Task: estimate the AM05 result for Hf3WSi2 in C2.
Answer: average DOS within approximately ±0.4 eV of the Fermi level 0.542 states/eV per atom

Q: What does RPBE give for Al4HfZrC5 in R3m (+2.4% biaxial strain in the (0001) plane)?
A: The average DOS within approximately ±0.4 eV of the Fermi level is 0.154 states/eV per atom.

Task: estimate the vdW-DF-C09 result for Ir₂AgCuAl₁₂ in P3m1, trigonal (pressure: 10 GPa).
Answer: average DOS within approximately ±0.4 eV of the Fermi level 0.338 states/eV per atom

Task: estimate the DFT-LDA result for NbMo₂N₃ in P-6m2, hexagonal.
Answer: average DOS within approximately ±0.4 eV of the Fermi level 0.436 states/eV per atom

Experimentally, CoNi (Fm-3m) has an ordered moment of 1.8 μB (for Co, neutron diffraction).
Q: What does r2SCAN+rVV10 give for CoNi in Fd-3m, cubic?
A: The average DOS within approximately ±0.4 eV of the Fermi level is 0.965 states/eV per atom, the spin polarization near the Fermi level is -75.42 % and the maximum local spin moment is 1.877 μ_B.

Q: What does DFT (PBE) give for TaGe₂ in Pnma, orthorhombic?
A: The average DOS within approximately ±0.4 eV of the Fermi level is 0.460 states/eV per atom.

Task: estimate the r2SCAN meta-GGA result for TaPd₃ in Fmmm, orthorhombic (with the lattice vectors of VPd₃).
Answer: average DOS within approximately ±0.4 eV of the Fermi level 0.349 states/eV per atom

Task: estimate the DFT (PBE) result for Sr₂Cu₃O₄Br₂ in I4/mmm, tetragonal.
Answer: average DOS within approximately ±0.4 eV of the Fermi level 0.250 states/eV per atom, spin polarization near the Fermi level 10.84 % and maximum local spin moment 0.484 μ_B

Task: estimate the DFT (PBE) result for Cu₃SSe₂ in Cmcm, orthorhombic.
Answer: average DOS within approximately ±0.4 eV of the Fermi level 0.359 states/eV per atom, Hill shear modulus 21.83 GPa, Young's modulus (Voigt–Reuss–Hill average) 59.40 GPa, ν (Hill average) 0.360, polycrystalline longitudinal sound velocity 4.250 km/s and transverse acoustic velocity vT in polycrystalline form 1.986 km/s

When MnWO4 (P2/c) is measured, the ordered moment is 4.6 μB (for Mn, at a low temperature, by neutron powder diffraction, on a polycrystal).
Task: estimate the WC result for MnWO₄ in Cmmm, orthorhombic (moments aligned ferromagnetically).
Answer: average DOS within approximately ±0.4 eV of the Fermi level 0.401 states/eV per atom, spin polarization near the Fermi level 16.43 % and maximum local spin moment 3.535 μ_B

Task: estimate the r2SCAN meta-GGA result for IrCo in R-3m, rhombohedral.
Answer: average DOS within approximately ±0.4 eV of the Fermi level 1.130 states/eV per atom and maximum local spin moment 1.947 μ_B

Q: What does DFT (PBEsol) give for Mg₂Cu in P6₂22, hexagonal (+2% [1-100] uniaxial strain, lateral dimensions fixed)?
A: The average DOS within approximately ±0.4 eV of the Fermi level is 0.332 states/eV per atom, the E_strained − E_unstrained is 1.794 meV per atom and the uniaxial tensile stress (negative in compression) is 1.799 GPa.

Q: What does WC give for ordered Zr₀.₅Ti₀.₅Nb₂N₃ in C2, monoclinic (pressure: 3 GPa)?
A: The average DOS within approximately ±0.4 eV of the Fermi level is 0.378 states/eV per atom.

Task: estimate the r2SCAN meta-GGA result for Hf₅NbCN₅ in P3m1, trigonal (pressure: 8 GPa).
Answer: average DOS within approximately ±0.4 eV of the Fermi level 0.282 states/eV per atom

Q: What does r2SCAN meta-GGA give for Hf₃Al₃C₅ in P6₃/mmc, hexagonal (-1% (0001) biaxial strain)?
A: The average DOS within approximately ±0.4 eV of the Fermi level is 0.075 states/eV per atom, the E_strained − E_unstrained is 4.021 meV per atom and the mean in-plane stress σ∥ (positive = tensile) is -5.533 GPa.

Q: What does DFT-LDA give for NbSeTe in P3m1, trigonal ((0001) plane strained biaxially by -3.6%, remaining dimensions unchanged)?
A: The average DOS within approximately ±0.4 eV of the Fermi level is 0.775 states/eV per atom.

Q: What does DFT (PBE) give for NbSiC2 in P3m1 (P3m1 order with 12% unlike pairs)?
A: The average DOS within approximately ±0.4 eV of the Fermi level is 0.243 states/eV per atom.

Task: estimate the DFT (PBEsol) result for VCr₂O₆ in P-42₁m, tetragonal.
Answer: average DOS within approximately ±0.4 eV of the Fermi level 0.390 states/eV per atom, spin polarization near the Fermi level 75.90 %, maximum local spin moment 2.255 μ_B and energy relative to the P42/mnm ordering -0.008 meV per atom

Task: estimate the PW91 result for Sr₃Ru₂O₇ in I4/mmm, tetragonal.
Answer: average DOS within approximately ±0.4 eV of the Fermi level 0.399 states/eV per atom, spin polarization near the Fermi level -27.19 % and maximum local spin moment 1.227 μ_B

Task: estimate the vdW-DF-cx result for ZrTi₆N₇ in C2/m, monoclinic (+1.6% (001) biaxial strain).
Answer: average DOS within approximately ±0.4 eV of the Fermi level 0.433 states/eV per atom

As measured, unstrained Fe3O4 (Fd-3m) has an ordered moment of 3.82 μB (single crystal, for Fe, 298 K, A (tetrahedral) site, 1.2% Ti, room temperature uncertain).
Q: What does DFT (PBE) give for magnetite (Fe3O4) in Fd-3m (-1.6% biaxial strain in the (001) plane)?
A: The average DOS within approximately ±0.4 eV of the Fermi level is 0.493 states/eV per atom and the maximum local spin moment is 3.493 μ_B.

Q: What does DFT (PBEsol) give for ordered Ta₀.₅Nb₀.₅P in P3m1, trigonal?
A: The average DOS within approximately ±0.4 eV of the Fermi level is 0.554 states/eV per atom.

Task: estimate the DFT (PBEsol) result for HfZr₂N₃ in Cm, monoclinic (under uniaxial strain of +1.2% in the [001] direction).
Answer: average DOS within approximately ±0.4 eV of the Fermi level 0.256 states/eV per atom, E_strained − E_unstrained 1.797 meV per atom and uniaxial tensile stress (negative in compression) 4.132 GPa

Q: What does r2SCAN+D3(BJ) give for Si2GeSb4 in P21/m?
A: The average DOS within approximately ±0.4 eV of the Fermi level is 0.303 states/eV per atom.